Calculated properties

r2SCAN predicts that a neutral Na antisite on the In site (site 2 of 2) in GeIn2Na2Se6 [Cc, No. 9] (calculated in a cell of 44 atoms) has a net spin magnetisation per cell of 2 Bohr magnetons and a largest local magnetic moment (spin contribution) of 0.341 Bohr magnetons.
r2SCAN predicts that Nb3PdS6 (11-20) [R-3, No. 148] (5.8 Å thick layer) has a work function of 5.40 eV.
r2SCAN+SOC gives a sheet of IrSnS4 [C2/m] (1 layer) a calculated energy band gap of 0.00 eV.
HSE06 predicts that CSi7 (100) [I-42m, No. 121] (5.2 Å thick layer) (remark: doubtful: it includes the strain energy of another functional's geometry) has a γ_surf of 1.65 J/m².
r2SCAN predicts that W substituting for Nb (next to 3 S and 3 Se) in Li2Nb2Se3S [P3m1] (1 in 8) has an a-axis lattice constant of 3.475 Å, a c of 13.44 Å, a doped-site bond distance d_avg, averaged over the 6 nearest neighbours of 2.532 Å and a per-atom volume change ΔV/V_0 of -0.282 %.
r2SCAN gives ordered CdSiAs0.5P1.5 [C2, No. 5] a directionally averaged hole effective mass (harmonic mean) of 0.259 m_e, a Γ-point frequency of the computational cell's topmost phonon branch of 475.0 cm⁻¹ and a ΔH_mix relative to CdSiP2 (I-42d) and CdSiAs2 (I-42d) of 3.275 meV per atom.
HSE06 gives an As-for-Si substitution in SiW [P4/nmm, No. 129] (1 of 16 replaced) a DOS within ~0.4 eV of E_F of 0.235 states/eV per atom.
PBEsol gives Mo substituting for V in Hf2Nb2VC5 [R3m] (1 in 4) an energy of substitution of 0.60 eV.
HSE06 gives Ga2SeTe2 (010) [Cc, No. 9] (7.0 Å thick layer) a calculated energy band gap of 1.34 eV. In experiments on bulk Ga2SeTe2 (defect zincblende, vacancies without long-range order, F-43m), the band gap is 1.27 eV (optical transmission and reflectance).
HSE06 predicts that an As-for-O substitution in β-BeO (1 of 16 replaced) has a calculated widest band gap in the vicinity of the Fermi level of 3.350 eV, a calculated gap between the highest occupied and lowest unoccupied levels of 1.812 eV, a net spin magnetisation per cell of 1 Bohr magnetons and a largest local magnetic moment (spin contribution) of 0.262 Bohr magnetons. Experimentally, undoped BeO (wurtzite, P63mc) has a band gap of 10.63 eV (77 K, direct).
PBEsol+DMFT gives CrMn4W [F-43m, No. 216] a largest paramagnetic-state d-shell local moment at long times of 0.790 Bohr magnetons and a largest instantaneous d-shell magnetic moment of 2.264 Bohr magnetons.
HSE06 predicts that Cl substituting for Se (next to 4 Zn) in MgZn2SSe2 [Imm2] (1 in 10) has a calculated widest band gap in the vicinity of the Fermi level of 2.784 eV and a calculated gap between the highest occupied and lowest unoccupied levels of 0.000 eV.